DFT results

Crystal	Space group	System	Functional	Remark	Result	lab value
InGaBi2	P-4m2	on the lattice of InGaSb2	GGA-PBEsol	doubtful	density of states N(E) averaged over approximately EF ± 0.2 eV 0.077 states/eV per atom	-
cubic Na2O	#224	-	SevenNet-l3i5 (machine-learned potential)	-	volume 21.7 Å³/atom	Na2O (Fm-3m): volume = 14.25 Å³/atom (diffraction)